DFT results

We ran DFT-HSE06 on SrCa2Ga9 in R-3m and found that its cell volume per atom is 21 Å³/atom.
When Mo2W3Al in Cm is calculated with HISS, the cell volume per atom is 15 Å³/atom.
When Zr2TiO6 in P4_2/mnm is calculated with DFT-PBEsol, the cell volume per atom is 12 Å³/atom.
We ran DFT-r2SCAN on Cs4Sn3PbBr12 in I4/m and found that its cell volume per atom is 40 Å³/atom.
When InSbSe in Pm is calculated with r2SCAN+D3(BJ), the cell volume per atom is 33 Å³/atom.
When pentavanadium octasulfide (V5S8) in C2/m is calculated with PET-OMat-S (machine-learned potential), the cell volume per atom is 16 Å³/atom.
When MgLu2Ni9 in R3m is calculated with SevenNet-0 (machine-learned potential), the cell volume per atom is 13 Å³/atom.
When V4O2H7F in P1 is calculated with HISS, the cell volume per atom is 10 Å³/atom.
We ran PET-OMat-S (machine-learned potential) on ordered Ru2Si0.75Ge0.25 in Pm and found that its cell volume per atom is 13 Å³/atom.
We ran DFT-r2SCAN on TiGeO4 in I-4m2 and found that its cell volume per atom is 11 Å³/atom.
We ran DFT-PBEsol on ordered Ta0.2Nb0.8Mo in P4/mmm and found that its cell volume per atom is 16 Å³/atom.
We ran EAM (force field) on Ta4AgAu in P1 (remark: doubtful: it relaxed to a cell whose proportions differ from the given one's by over 8%) and found that its cell volume per atom is 18 Å³/atom.
We ran DFT-PBEsol on ZnWN2 in P63/mmc and found that its cell volume per atom is 10 Å³/atom.
We ran DFT-PBEsol on CdSbTe2Cl in C2/m and found that its cell volume per atom is 30 Å³/atom.
We ran DFT-PBEsol on InAl2PSb2 in Imm2 and found that its cell volume per atom is 28 Å³/atom.
We ran MACE-MPA-0 (machine-learned potential) on MgCuO2 in P4/mmm and found that its cell volume per atom is 10 Å³/atom.
When CrIrCo2 in Cmcm is calculated with DFT-PBEsol, the cell volume per atom is 11 Å³/atom.
When Y2FeGa6 in Fm-3m is calculated with DFT-HSE06 (remark: doubtful), the cell volume per atom is 18 Å³/atom.
When BaCu2Al in C2/m is calculated with PET-OMat-S (machine-learned potential), the cell volume per atom is 23 Å³/atom.
When Ca4Mn5CuNi2As8 in Fmm2 is calculated with PET-OMat-S (machine-learned potential), the cell volume per atom is 18 Å³/atom.
We ran SOGGA on Ti2TaNi in P4/mmm (remark: doubtful: it relaxed to a cell whose proportions differ from the given one's by over 8%) and found that its cell volume per atom is 15 Å³/atom.
We ran DFT-HSE06 on Zr3Ir2RhIn3 in P-62m and found that its cell volume per atom is 19 Å³/atom.
We ran r2SCAN+rVV10 on TaNi2Te2 in Pnma and found that its cell volume per atom is 20 Å³/atom. Experiment gives it a volume of 19.68 Å³/atom (diffraction).
We ran DFT-r2SCAN on Ca2CuO2Cl2 in I4/mmm and found that its cell volume per atom is 16 Å³/atom. As measured, it has a volume of 15.99 Å³/atom (diffraction).